First-principles data

We ran r²SCAN+D3(BJ) on Ba₂GaO₃Cl in P4/nmm, tetragonal and found that its directionally averaged hole effective mass (harmonic mean) is 1.686 m_e.
When AuIn2Sn2Sb in R-3m is calculated with LDA (VWN), the density of electronic states g(E) within roughly 0.2 eV on either side of the Fermi level is 0.400 states/eV per atom.
We ran WC on CsKBr2 in R-3m (at 3 GPa) and found that its calculated direct band gap is 4.561 eV.
When intermetallic Hf₃Rh₂Pt in P4/mmm, tetragonal is calculated with PET-MAD-S 1.6 (machine-learned potential), the stiffness matrix element C44 is 33.57 GPa and the Voigt-Reuss-Hill Poisson ratio ν_VRH is 0.457.
We ran DFT-LDA on intermetallic SrTiIrGa in F4̄3m, cubic and found that its directionally averaged hole effective mass (harmonic mean) is 0.371 m_e.
When MgCdSSe in P6₃mc, hexagonal is calculated with GGA-PBEsol (remark: without LO-TO splitting), the ω_max(Γ) is 333 cm⁻¹.
When wurtzite zinc sulfide in P6₃mc, hexagonal is calculated with M06-SX, the calculated direct band gap is 3.581 eV. In experiments on it, the band gap is 3.91 eV (2H, 2 K, gap at Gamma).
We ran MACE-MPA-0 (machine-learned potential) on rhombohedral bismuth ferrite in R3c, rhombohedral and found that its min. optical phonon freq. at Γ (imag. as negative) is 82.18 cm⁻¹.
We ran TASK on cesium silver bismuth bromide in Fm3̄m, cubic (4 GPa) and found that its calculated E_g is 1.94 eV. In experiments on Cs2AgBiBr6 (double perovskite, Fm-3m) at ambient pressure, the band gap is 1.95 eV (diffuse reflectance).
When Pt₂AsTe in P6̄m2, hexagonal is calculated with mBEEF, the density of electronic states g(E) within roughly 0.2 eV on either side of the Fermi level is 0.604 states/eV per atom and the mean Fermi speed is 5.504 10⁵ m/s.
When Z phase (NbCrN) (uniaxial strain ∥ [001]: +1%) is calculated with DFT-LDA, the volume is 10.8 Å³/atom. In experiments on unstrained NbCrN (P4/nmm), the volume is 11.36 Å³/atom (diffraction).
We ran HSE on Cu₂ZnSiS₂Te₂ in C2, monoclinic (-0.75% (001) biaxial strain) and found that its volume is 22.1 Å³/atom.
When CdHgZn2Te4 in Amm2 is calculated with PET-OMat-S (machine-learned potential) (remark: without LO-TO splitting), the ω_max(Γ) is 161 cm⁻¹.
When intermetallic PdCu₄ in I4/m, tetragonal is calculated with EAM (force field), the min. optical phonon freq. at Γ (imag. as negative) is 134.7 cm⁻¹.
We ran MS-PBEl on intermetallic Mg₃PtAu₂ in P4/mmm, tetragonal and found that its calculated E_g is 0.00 eV.
We ran HSE on intermetallic VPd₂Pt in P4/mmm, tetragonal (remark: without LO-TO splitting) and found that its ω_max(Γ) is 215 cm⁻¹.
We ran r²SCAN+SOC on ScCo2Zr in Fm-3m and found that its magnetic moment per atom is 0.30 μB per atom.
We ran MS-PBEl on the magnesium cadmium zinc selenide Mg₂CdZnSe₄ in R3m, rhombohedral and found that its volume is 26.6 Å³/atom.
When Rb₂HfCl₄Br₂ in I4/m, tetragonal is calculated with r²SCAN, the min. optical phonon freq. at Γ (imag. as negative) is 31.12 cm⁻¹.
When intermetallic MgPtPd₂ in P4/mmm, tetragonal is calculated with PBEsol+DMFT, the largest local d moment surviving at long times in the paramagnet is 0.043 μB, the instantaneous d-shell moment (maximum over sites) is 0.614 μB and the quasiparticle mass enhancement factor m*/m_b is 1.035.
We ran GGA-PBEsol on ScNb3Zr2 in P-62m and found that its density of electronic states g(E) within roughly 0.2 eV on either side of the Fermi level is 1.198 states/eV per atom, its direction-averaged Drude plasma frequency is 4.039 eV, its Drude ħω_p (ab-plane component) is 4.164 eV, its ω_p ∥ c is 3.777 eV, its (ρλ)_avg over directions is 10.43 10⁻¹⁶ Ω m² and its ρ_0λ within the basal plane is 10.12 10⁻¹⁶ Ω m².
When hcp aluminum is calculated with AM05, the ρ_0λ within the basal plane is 4.964 10⁻¹⁶ Ω m² and the (ρλ)_c is 4.394 10⁻¹⁶ Ω m².
We ran rVV10 on TiTeHBr in R3m, rhombohedral and found that its E_f is -0.81 eV per atom.
When the silver zinc indium selenide AgZn₂InSe₄ in I4̄2m, tetragonal (at the lattice parameters of AgZn₂InS₄) is calculated with HISS, the calculated E_g is 2.40 eV.
When the yttrium cobalt phosphide YCoP₂ in I4̄m2, tetragonal is calculated with GGA-PBEsol, the density of electronic states g(E) within roughly 0.2 eV on either side of the Fermi level is 0.694 states/eV per atom, the mean Fermi speed is 3.285 10⁵ m/s, the G_H is 83.37 GPa, the aggregate Young's modulus Y (VRH) is 208.7 GPa, the stiffness matrix element C11 is 240.8 GPa and the stiffness matrix element C12 is 87.96 GPa.
We ran r²SCAN+rVV10 on the silver magnesium aluminum telluride AgMg₂AlTe₄ in I4̄2m, tetragonal (1.5 GPa) and found that its volume is 30.8 Å³/atom.
When intermetallic TaMnFeSn in F4̄3m, cubic is calculated with r²SCAN+SOC, the directionally averaged hole effective mass (harmonic mean) is 0.488 m_e.
When the potassium gold telluride KAuTe₂ in P4/mbm, tetragonal is calculated with PET-OMat-S (machine-learned potential), the E_f is -0.53 eV per atom.
When HfTi2Te6 in P-31m is calculated with r²SCAN+D3(BJ), the min. optical phonon freq. at Γ (imag. as negative) is 69.03 cm⁻¹.
We ran DSH on Li₉NTe₃ in Pm3̄m, cubic and found that its calculated E_g is 3.16 eV.
When the potassium zinc fluoride K₃ZnF₆ in P1̄, triclinic (+3% (001) biaxial strain) is calculated with HSE (remark: doubtful: a missing or small moment may come from starting with too little spin, or none), the calculated E_g is 0.00 eV.
When the yttrium titanium nitride YTi₂N₃ in I4/mmm, tetragonal (4.5 GPa) is calculated with r²SCAN, the min. optical phonon freq. at Γ (imag. as negative) is 195.4 cm⁻¹.